Computed values

TiS2 in Pca21; r2SCAN; volumetric mass density: 3.556 g/cc; nearest-neighbor distance averaged over all atoms: 2.369 Å; unit-cell parameter a: 6.069 Å; b-axis length: 5.863 Å; c-axis length: 5.878 Å; average distance from the Ti site to its 7 nearest neighbors: 2.506 Å; vs experiment: TiS2 (P-3m1): density 3.22 g/cm³ (293 K)
La$_{3}$TiAl$_{2}$O$_{9}$ in P4/mmm, tetragonal; PBEsol; volumetric mass density: 6.567 g/cc; nearest-neighbor distance averaged over all atoms: 2.048 Å; unit-cell parameter a: 3.822 Å; c-axis length: 11.47 Å; average distance from the Ti site to its 6 nearest neighbors: 1.943 Å
hafnium mononitride (HfN) in F$\bar{4}$3m, cubic; PBE; volumetric mass density: 10.79 g/cc; nearest-neighbor distance averaged over all atoms: 2.127 Å; unit-cell parameter a: 4.911 Å; minimum Hf–neighbor distance d$_{min}$: 2.127 Å; vs experiment: HfN (cubic, Fm-3m): density 13.84 g/cm³ (theoretical)
anti-K2NiF4-type Ba$_{4}$As$_{2}$O; PBEsol; volumetric mass density: 5.222 g/cc; nearest-neighbor distance averaged over all atoms: 2.889 Å; unit-cell parameter a: 5.152 Å; c-axis length: 17.13 Å; average distance from the Ba site to its 2 nearest neighbors: 2.850 Å; vs experiment: a = 5.125 Å
NiAgSn$_{8}$ in C222, orthorhombic; PBEsol; volumetric mass density: 7.862 g/cc; nearest-neighbor distance averaged over all atoms: 2.711 Å; unit-cell parameter a: 6.408 Å; b-axis length: 11.44 Å; c-axis length: 6.430 Å; average distance from the Ag site to its 8 nearest neighbors: 2.881 Å
YScBN$_{3}$ in C2/m, monoclinic; r2SCAN; volumetric mass density: 4.714 g/cc; nearest-neighbor distance averaged over all atoms: 1.800 Å; unit-cell parameter a: 11.75 Å; b-axis length: 3.319 Å; c-axis length: 8.787 Å; conventional unit cell angle β: 129.8 °
alabandite (manganese monosulfide), biaxially strained by +2.4% in the (001) plane; PBE (remark: not the ground state); volumetric mass density: 4.197 g/cc; nearest-neighbor distance averaged over all atoms: 2.521 Å; shortest Mn–X distance (X in the first shell): 2.521 Å; first-shell Mn bond distance (max.): 2.613 Å; strain along the (001) plane normal: -1.161 %; vs experiment: unstrained MnS (Fm-3m): density 3990 kg/m³ (298 K)
AgPt in P$\bar{6}$m2, hexagonal; PBEsol; volumetric mass density: 16.08 g/cc; nearest-neighbor distance averaged over all atoms: 2.757 Å; unit-cell parameter a: 2.757 Å; c-axis length: 4.753 Å; average distance from the Pt site to its 12 nearest neighbors: 2.809 Å
SbNbO$_{4}$ in Pnna, orthorhombic; r2SCAN; volumetric mass density: 5.583 g/cc; nearest-neighbor distance averaged over all atoms: 1.932 Å; unit-cell parameter a: 5.584 Å; b-axis length: 11.89 Å; c-axis length: 4.994 Å; minimum Nb–neighbor distance d$_{min}$: 1.846 Å; vs experiment: SbNbO4 (stibiocolumbite, Pna21): density 5.68 g/cm³
FePtMnNi in Pmmm, orthorhombic; PBE; volumetric mass density: 11.54 g/cc; nearest-neighbor distance averaged over all atoms: 2.632 Å; unit-cell parameter a: 3.661 Å; b-axis length: 3.782 Å; c-axis length: 3.788 Å; average distance from the Mn site to its 12 nearest neighbors: 2.647 Å
B$_{4}$SbAs$_{3}$ in P$\bar{4}$3m, cubic; PBE; volumetric mass density: 5.377 g/cc; nearest-neighbor distance averaged over all atoms: 2.125 Å; unit-cell parameter a: 4.938 Å; average distance from the As site to its 4 nearest neighbors: 2.112 Å
Fe3Ge in Fm-3m; PBE; volumetric mass density: 8.528 g/cc; nearest-neighbor distance averaged over all atoms: 2.476 Å; unit-cell parameter a: 5.719 Å; average distance from the Ge site to its 8 nearest neighbors: 2.476 Å; vs experiment: Fe3Ge (Fm-3m): a = 5.77 Å (nanostructure, HAADF-STEM)
BaZnGeSb$_{2}$ in P$\bar{6}$m2, hexagonal; r2SCAN; volumetric mass density: 5.061 g/cc; nearest-neighbor distance averaged over all atoms: 2.882 Å; unit-cell parameter a: 4.472 Å; c-axis length: 19.66 Å; average distance from the Ba site to its 9 nearest neighbors: 3.611 Å
VWSe$_{2}$Te$_{2}$ in P3m1, trigonal; PBE+D3(BJ); volumetric mass density: 8.255 g/cc; nearest-neighbor distance averaged over all atoms: 2.590 Å; unit-cell parameter a: 3.388 Å; c-axis length: 26.22 Å; average distance from the V site to its 6 nearest neighbors: 2.619 Å
Zn2GaIn3O8 in R-3m; PBEsol; volumetric mass density: 6.566 g/cc; nearest-neighbor distance averaged over all atoms: 2.041 Å; unit-cell parameter a: 6.244 Å; c-axis length: 15.12 Å; average distance from the In site to its 6 nearest neighbors: 2.168 Å
SrMgAgN in F$\bar{4}$3m, cubic; PBEsol; volumetric mass density: 5.231 g/cc; nearest-neighbor distance averaged over all atoms: 2.889 Å; unit-cell parameter a: 6.671 Å; average distance from the Sr site to its 8 nearest neighbors: 2.889 Å